Simulation summary

| crystal | symmetry | case | method | remark | result | experiment |
|---|---|---|---|---|---|---|
| MnP-type NiSi | Pnma | +1% biaxial strain in the (001) plane | DFT (PBEsol) | - | unit-cell edge length a 5.132 Å; cell parameter along the b axis 3.409 Å; lattice parameter c 5.447 Å; density 6.047 g/cm^3; average distance from each atom to its closest neighbor 2.272 Å; shortest Si–X distance (X in the first shell) 2.272 Å | NiSi (Pnma): a = 5.186, b = 3.331, c = 5.625 Å (powder X-ray diffraction, on the paper's own axes); unstrained NiSi (B31 (MnP type), Pnma): density = 5.86 g/cm³ |
| LiCaN | Pnma | +2% biaxial strain in the (001) plane | r2SCAN meta-GGA | - | calculated E_gap 1.88 eV | - |
| Pd2InGe | Pmn21 | - | PET-OMAD-S (machine-learned potential) | - | Hill-averaged shear modulus G_H 37.50 GPa; VRH Young's modulus 101.9 GPa; ν (Hill average) 0.359; polycrystalline longitudinal sound velocity 4.185 km s⁻¹; polycrystalline shear wave velocity 1.964 km s⁻¹; elastic Debye temperature θ_D 255.5 K | - |
| ordered W0.5Mo0.5S0.5Se1.5 | Cm | -0.8% biaxial strain in the (100) plane | PBE+D3(BJ) | doubtful | CBM effective mass 0.50 m0 | - |